Simulation summary

When the (11-20) surface of ZrNbCN in R3m (6.4 Å film) is calculated with DFT-PBEsol, the surface energy γ is 3.05 J/m2.

We ran DFT-PBEsol on NbMoN₂ in No. 187 and found that its average DOS within approximately ±0.2 eV of the Fermi level is 0.442 states/eV per atom, its average Fermi velocity is 4.009 10⁵ m/s, its GH is 156.7 GPa, its polycrystalline Young's modulus (Hill) is 409.7 GPa, its C11 is 607.0 GPa and its C12 is 240.6 GPa.

When the (010) surface of ScGaAlN3 in Imm2 (6.6 Å film) is calculated with optB88-vdW, the E_vac − E_VBM is 4.68 eV.

When TiNiSi₂ in No. 31 is calculated with SevenNet-l3i5 (machine-learned potential), the E_f is -0.55 eV atom⁻¹.

When the (110) surface of Rb2NiF6 in Fm-3m (5.9 Å film) is calculated with PET-OMAD-S (machine-learned potential), the surface energy γ is 0.17 J/m2.

We ran DFT (LDA) on ScIn₃Te₄ (100) in No. 121 (film thickness 8.3 Å) and found that its avg. NN distance rNN is 2.902 Å, its vertical distance between the film's topmost and bottommost nuclei is 7.146 Å and its smallest interatomic separation is 2.748 Å.

When the (0001) surface of NbCo3 in P63/mmc (4.1 Å film) is calculated with DFT-PBE, the average DOS within approximately ±0.2 eV of the Fermi level is 2.005 states/eV per atom.

In experiments on bulk ZnSb (Pbca), the band gap is 0.5 eV. When orthorhombic zinc monoantimonide (100) in No. 61 (film thickness 9.4 Å) is calculated with DFT-PBE, the computed E_gap is 0.81 eV.

When a free-standing 2D crystal of BaZrTe₆ in No. 38 (layer count 2) is calculated with vdW-DF-cx (remark: doubtful), the WF is 4.50 eV.

When LaPt₂Si₂ in No. 67 is calculated with rev-vdW-DF2, the average DOS within approximately ±0.4 eV of the Fermi level is 0.480 states/eV per atom.

When the neutral Pb vacancy (VPb) (site 2 of 2) in CsTlPb₂F₆ in No. 146 (30-atom host supercell, chemical potentials taken from the elemental phases) is calculated with DFT-PBE (remark: doubtful), the defect formation energy is 3.83 eV.

We ran DFT-PBE on Ta₃Nb₃PN₅ in No. 5 and found that its average nearest-neighbor distance around P (CN = 6) is 2.380 Å and its average nearest-neighbor distance around N (CN = 6) is 2.283 Å.

When a (100)-oriented surface of silica (SiO₂) in No. 4 (film thickness 4.4 Å) is calculated with DFT-PBEsol, the avg. NN distance rNN is 1.633 Å, the vertical distance between the film's topmost and bottommost nuclei is 2.276 Å and the smallest interatomic separation is 1.613 Å.

We ran hybrid DFT (HSE06) on a slab model of the (111) surface of tin (Sn) (approximately 8 Å thick, with Sb on the outermost Sn sites) (remark: doubtful: this k-mesh is coarse for a metal) and found that its WF is 4.60 eV.

We ran GLLB-SC on W2SSe3 in C2/m and found that its computed Eg^dir is 1.666 eV.

We ran HSE06@PBE on a sheet of InGaSeTe in P3m1 (1 layer) (remark: doubtful) and found that its E_vac − E_VBM is 5.80 eV.

When the (010) surface of InSe in Pnnm (16.6 Å film) is calculated with DFT-PBEsol, the surface energy γ is 0.59 J/m2.

We ran DFT-PBE on Si8C7N in Fmm2 (close pair) (remark: doubtful: it includes the strain energy of another functional's geometry) and found that its pair interaction energy (negative = attractive) is 0.430 eV.

We ran DFT (LDA) on Pb₃Si₅ (112̄0) in No. 160 (film thickness 10.7 Å) (remark: doubtful: it includes the strain energy of another functional's geometry) and found that its surface energy γ is 0.92 J/m2.

When IrPt₄ (001) in No. 87 (film thickness 3.9 Å) is calculated with DFT-PBE, the WF is 5.75 eV.

We ran DFT-PBE on In₂Ga₂S₃Se in No. 6 and found that its computed E_gap is 1.16 eV.

In experiments on Mo3TlTe3 (P63/m), a = 9.428, c = 4.583 Å (diffraction). When Mo₃TlTe₃ in No. 176 is calculated with DFT-PBE, the unit-cell edge length a is 9.718 Å, the lattice constant c is 4.606 Å, the crystal density is 7.714 g cm⁻³, the avg. NN distance rNN is 2.872 Å and the smallest interatomic separation is 2.656 Å.

We ran MACE-MPA-0 (machine-learned potential) on La₄Mn₂FeCoSn₄ in No. 121 and found that its GH is 21.37 GPa, its polycrystalline Young's modulus (Hill) is 56.32 GPa and its highest Gamma-point phonon wavenumber of the calculated cell is 176.4 cm⁻¹.

When the neutral Nb vacancy (VNb) (next to 2 Ge and 8 Si) in NbWGeSi₃ in No. 6 (24-atom host supercell, chemical potentials taken from the elemental phases) is calculated with DFT-PBEsol, the defect formation energy is 3.85 eV.

When Si2GeC in P-4m2 is calculated with WC (remark: doubtful: it includes the strain energy of another functional's geometry), the energy relative to the composition-weighted average of SiGe and SiC in their F4̄3m forms is 409.9 meV atom⁻¹.

We ran DFT-PBEsol on CsCl-type rubidium chloride (110) (film thickness 11.0 Å) and found that its surface energy γ is 0.19 J/m2.

When YSc₂InN₄ (010) in No. 12 (film thickness 8.2 Å) is calculated with DFT-PBEsol, the surface energy γ is 2.37 J/m2.

In experiments on HfC (phase not stated), the mean surface energy is 2.13 J/m² (1723 K, multiphase equilibrium). We ran PET-OMat-S (machine-learned potential) on the (110) surface of rock-salt HfC in Fm-3m (6.6 Å film) and found that its surface energy γ is 3.28 J/m2.

We ran DFT (LDA) on a neutral Ge-on-Se antisite defect (GeSe) in a sheet of GeSb₂SeTe₃ (28-atom host supercell, chemical potentials taken from the elemental phases) (remark: doubtful: it includes the strain energy of another functional's geometry) and found that its defect formation energy is 1.50 eV.

We ran DFT-PBEsol on a neutral Ni-on-Cd antisite defect (NiCd) in CdNi₃O₄ in No. 221 (32-atom host supercell, chemical potentials taken from the elemental phases) and found that its defect formation energy is -1.25 eV.

We ran DFT-PBEsol on Hf₄Sn₂SiGeO₁₆ in No. 47 and found that its hole effective mass (harmonic mean over directions) is 1.703 m0.

We ran PBE+D3(BJ) on a free-standing 2D crystal of HfNbS₄ in No. 10 (layer count 4) and found that its energy of cleavage is 0.54 J/m2.